Computed values

compound	space group	system	functional	result	lab value
SiC	P42/mnm, No. 136	-	SevenNet-l3i5 (machine-learned potential)	cell volume per atom 11.0 A^3/atom	SiC (24-layer polytype, R3m): volume = 10.37 Å³/atom (diffraction)
AlSb	-	-	DD-RSH-CAM	calculated VBM–CBM gap 1.70 eV	band gap = 1.62 eV (300 K)
CoB	Cmcm, No. 63	-	DFT (r2SCAN)	intrinsic resistivity at 300 K 13.9 μΩ·cm	CoB (Pnma): resistivity = 76 μΩ cm (298 K)
AlTi4SiC2	P-6m2, No. 187	-	DFT (PBEsol)	elastic tensor component C33 306.9 GPa; elastic tensor component C44 134.2 GPa; VRH Poisson's ratio 0.190; isotropic aggregate VP 8.710 km s⁻¹; aggregate shear-wave velocity VS 5.391 km s⁻¹; Debye temperature ΘD from the average sound velocity 750.8 K	-
SnY2CaO6	R3, No. 146	+4.5% biaxial strain in (10-10), no Poisson relaxation	hybrid DFT (HSE06)	lowest zone-center optical phonon frequency (negative if imaginary) 119.6 cm⁻¹	-
Sr2SH2	I4/mmm, No. 139	-	DD-RSH-CAM	calculated min. direct gap 4.322 eV	-
Pt6TiIn	P4/mmm, No. 123	-	DFT (r2SCAN)	e-ph resistivity at 300 K (I ∥ ab) 26.78 μΩ·cm; phonon-limited electrical resistivity ρc at 300 K 27.03 μΩ·cm; total EPC strength λ 0.240; electronic mean free path ℓ at 300 K 7.848 nm	-
MoTiZrN3	P312, No. 149	-	PET-OMat-S (machine-learned potential)	Hill shear modulus 143.3 GPa; modulus of elasticity (Hill average) 364.2 GPa; elastic tensor component C11 402.8 GPa; elastic tensor component C12 141.7 GPa; elastic tensor component C13 199.2 GPa; elastic tensor component C33 540.2 GPa	-